First-principles data

monoclinic Mg2Si5N8 in Cc, no. 9
functional: DFT-HSE06
calculated smallest direct band-gap energy Eg,dir: 4.78 eV

monoclinic TiZr3O8 in P21/c, no. 14
functional: DFT-HSE06
calculated smallest direct band-gap energy Eg,dir: 4.26 eV

rutile-type silicon dioxide
functional: DFT-HSE06
calculated smallest direct band-gap energy Eg,dir: 7.66 eV
expt.: optical gap = 8.75 eV (single crystal, 290 K, optical absorption threshold)

TlGa13Te20 in R3
functional: DFT-HSE06
calculated smallest direct band-gap energy Eg,dir: 1.28 eV

tetragonal GaBeCdCuTe4 in I-4, no. 82
functional: DFT-HSE06
calculated smallest direct band-gap energy Eg,dir: 1.91 eV

Gd3RuO7 in Cmc21
functional: DFT-HSE06
calculated smallest direct band-gap energy Eg,dir: 2.40 eV

SrLaBiTe in P4/mmm
functional: r2SCANh
calculated smallest direct band-gap energy Eg,dir: 0.48 eV
ρ: 6.30 g/cm3
energy above the lowest-energy combination of other phases: 42 meV per atom

monoclinic ScSr2LiB4O10 in P21/c, no. 14
functional: DFT-HSE06
calculated smallest direct band-gap energy Eg,dir: 6.76 eV
calculated E_gap with SO coupling: 6.76 eV